Simulation summary

α-Ga2O3 in R-3c | HSE06 | theoretical band gap 4.63 eV [observed: band gap 5.1 eV (α, corundum)]
Mg₂Rb₂SbAs in P4mm, No. 99 | HSE06 | theoretical band gap 1.61 eV
Zr₂KN₃ in I4/mmm, No. 139 | PBEsol | theoretical band gap 1.05 eV
TaCu₂AgS₄ in P4̄2m, No. 111 | DD-r2SCANH with spin-orbit coupling | theoretical band gap 3.20 eV
GaRe2O6 in P-31m | r2SCAN | theoretical band gap 0.00 eV
CuV2O5 in P1 | HSE06 | theoretical band gap 1.19 eV
V3S4 in C2/m | r2SCAN | theoretical band gap 0.00 eV
triclinic niobium trisulfide | HSE06 | theoretical band gap 1.09 eV [observed: band gap 1.0 eV (photoconduction edge)]
Al₃LaC₃ in Pnma, No. 62 | r2SCAN | theoretical band gap 0.18 eV
Sr₂O₄H₂ in C2/m, No. 12 | HSE06 | theoretical band gap 4.65 eV
PaAgCsSbSe₂ in Cmcm, No. 63 | HSE06 | theoretical band gap 0.81 eV
PbGeO4 in I41/a | HSE06 | theoretical band gap 1.16 eV